{"compound": "trigonal PbTi2SiO8", "space_group": "P3m1, #156", "system": "at 3 gigapascals", "method": "LDA", "average electron effective mass [m₀]": 0.75}
{"compound": "tetragonal Be2RuPt", "space_group": "P4/mmm, #123", "system": "under +3.6% shear between [100] and [001]", "method": "r²SCAN+rVV10", "density of states within about 0.2 eV of the Fermi energy [states/eV per atom]": 0.571, "⟨v_F⟩ [10⁵ m/s]": 5.156}
{"compound": "cubic Ag4In7Sn", "space_group": "P-43m, #215", "method": "PBE", "density ρ [g cm⁻³]": 7.514, "mean NN distance [Å]": 2.895, "length of lattice vector a [Å]": 6.689, "average distance from the Ag site to its 8 nearest neighbors [Å]": 2.896}
{"compound": "rhombohedral Ga2InN3", "space_group": "R3, #146", "system": "+1.6% uniaxial deformation along [0001], cell otherwise fixed", "method": "r2SCAN", "mean NN distance [Å]": 1.990, "shortest Ga nearest-neighbour distance [Å]": 1.931, "d_max from Ga to its first coordination shell [Å]": 2.054}
{"compound": "trigonal HgGeNAs", "space_group": "P3m1, #156", "method": "PET-OMAD-S (machine-learned potential)", "polycrystalline shear modulus in the Voigt-Reuss-Hill approximation [GPa]": 29.34, "Hill Young's modulus E_H [GPa]": 77.25, "stiffness matrix element C11 [GPa]": 116.2, "stiffness matrix element C12 [GPa]": 52.63, "stiffness matrix element C13 [GPa]": 34.29, "stiffness matrix element C33 [GPa]": 157.3}
{"compound": "BaI2", "space_group": "R-3m", "method": "optB88-vdW", "remark": "without LO-TO splitting", "highest phonon wavenumber at q = 0 (without LO–TO splitting) [cm-1]": 114}
{"compound": "SnGeGaSb3Te8", "space_group": "Pm", "system": "-2.4% uniaxial strain along [010]", "method": "PBE+D3(BJ)", "d_max from Sn to its first coordination shell [Å]": 3.052, "⟨ε_⊥⟩ [%]": 0.796}
{"compound": "trigonal LaAl2ScO6", "space_group": "P3m1, #156", "method": "WC", "computed minimum direct energy gap [eV]": 2.966}
{"compound": "cubic rubidium hexafluorosilicate", "system": "+1% uniaxial deformation along [001], cell otherwise fixed", "method": "PBE", "ΔE vs. the undeformed cell [meV per atom]": 0.117, "longitudinal stress in uniaxial tension (+) or compression (−) [GPa]": 0.267}
{"compound": "orthorhombic Ga3AlP2As2", "space_group": "Pmm2, #25", "system": "+2% uniaxial deformation along [001], cell otherwise fixed", "method": "PBE", "mean NN distance [Å]": 2.435, "shortest Al nearest-neighbour distance [Å]": 2.415, "d_max from Al to its first coordination shell [Å]": 2.477}
{"compound": "orthorhombic SnGeO2", "space_group": "Cmc21, #36", "method": "rev-vdW-DF2", "E_f [eV/atom]": -1.26}
{"compound": "Ni4GeSi3", "space_group": "Pm", "system": "+1% uniaxial strain along [100]", "method": "GFN1-xTB (tight binding)", "remark": "doubtful: it relaxed to a cell whose proportions differ from the given one's by over 8%", "volume per atom [A^3/atom]": 13.8}
{"compound": "monoclinic HfO2", "space_group": "P21/c", "system": "+1.5% biaxial strain in the (001) plane", "method": "PBE", "remark": "doubtful", "ΔE vs. the undeformed cell [meV per atom]": 6.204}
{"compound": "HfNbCN", "space_group": "P4/mmm", "method": "PBEsol", "E_f [eV/atom]": -1.28}
{"compound": "orthorhombic CaMgB8", "space_group": "Pmn21, #31", "system": "(001) in-plane biaxial strain of -1%", "method": "PET-OMat-S (machine-learned potential)", "ΔE vs. the undeformed cell [meV per atom]": 2.000, "mean in-plane normal stress in the tension-positive convention [GPa]": -3.515}
{"compound": "GeSi2O6", "space_group": "C2", "system": "+2.4% uniaxial strain along [100]", "method": "PBE", "remark": "doubtful", "reciprocal of the direction-averaged inverse hole effective mass [m₀]": 3.229}
{"compound": "monoclinic TaSbO5", "space_group": "Pm, #6", "system": "+3.6% uniaxial deformation along [010], cell otherwise fixed", "method": "PBE", "mean NN distance [Å]": 1.965, "shortest Sb nearest-neighbour distance [Å]": 1.962, "d_max from Sb to its first coordination shell [Å]": 2.140}
{"compound": "monoclinic HfTi3O8", "space_group": "P2/m, #10", "method": "LDA", "E_f [eV/atom]": -3.72}
{"compound": "ZrTiSnSe6", "system": "two-dimensional crystal, strained -1.2% along both in-plane axes", "method": "HSE06", "computed minimum direct energy gap [eV]": 1.186}
{"compound": "LaLu2NbO7", "space_group": "Cmcm", "method": "MACE-MPA-0 (machine-learned potential)", "remark": "without LO-TO splitting", "highest phonon wavenumber at q = 0 (without LO–TO splitting) [cm-1]": 857}
{"compound": "monoclinic InGa2AlO6", "space_group": "Cm, #8", "system": "(001) in-plane biaxial strain of +1%", "method": "MACE-MPA-0 (machine-learned potential)", "volume per atom [A^3/atom]": 11.7}
{"compound": "HfS2 (hafnium disulfide)", "system": "two-dimensional crystal", "method": "rev-vdW-DF2", "average electron effective mass [m₀]": 0.44}
{"compound": "triclinic Tl2VI6O18", "space_group": "P-1, #2", "method": "PBE+U", "magnetic moment per atom [μB per atom]": 0.04}
{"compound": "SnSi3C2Ge2", "space_group": "Pmm2", "method": "r2SCAN", "volume per atom [A^3/atom]": 16.6}
{"compound": "CoCuGe2", "space_group": "Pmn21", "method": "PBEsol", "volume per atom [A^3/atom]": 13.5}
{"compound": "orthorhombic Mo2NbN3", "space_group": "Immm, #71", "method": "WC", "remark": "doubtful: it includes the strain energy of another functional's geometry", "E_f [eV/atom]": -0.54}
{"compound": "tetragonal Al2PAs", "space_group": "P-4m2, #115", "system": "under uniaxial strain of +2% in the [110] direction", "method": "HSE06@PBE", "computed minimum direct energy gap [eV]": 2.056}
{"compound": "ThCr2Si2-type LaCo2P2", "space_group": "I4/mmm, #139", "method": "PBEsol", "density of states within about 0.2 eV of the Fermi energy [states/eV per atom]": 0.741, "spin polarization near E_F [%]": 35.82, "largest atomic spin magnetic moment [μB]": 0.391, "experimental value": "ordered moment = 0.4 μB (tetragonal, for Co)"}
{"compound": "hexagonal Ca3Ag3SbPAs", "space_group": "P-6, #174", "system": "(0001) in-plane biaxial strain of -1%", "method": "PBEsol", "length of lattice vector a [Å]": 7.086, "lattice parameter c [Å]": 4.339, "density ρ [g cm⁻³]": 5.910, "mean NN distance [Å]": 2.770, "shortest Sb nearest-neighbour distance [Å]": 2.795, "d_max from Sb to its first coordination shell [Å]": 3.104}
{"compound": "cuprite cuprous oxide", "system": "(001) in-plane biaxial strain of +4.5%", "method": "r2SCAN", "ΔE vs. the undeformed cell [meV per atom]": 6.717, "mean in-plane normal stress in the tension-positive convention [GPa]": 1.889}
{"compound": "TaWC2", "space_group": "Pmm2", "system": "-1% biaxial strain in the (001) plane", "method": "PBE", "density of states within about 0.2 eV of the Fermi energy [states/eV per atom]": 0.615, "⟨v_F⟩ [10⁵ m/s]": 3.629, "ΔE vs. the undeformed cell [meV per atom]": 4.998, "mean in-plane normal stress in the tension-positive convention [GPa]": -7.532}
{"compound": "tetragonal WMoS6", "space_group": "P4mm, #99", "method": "PBEsol", "E_f [eV/atom]": -0.06}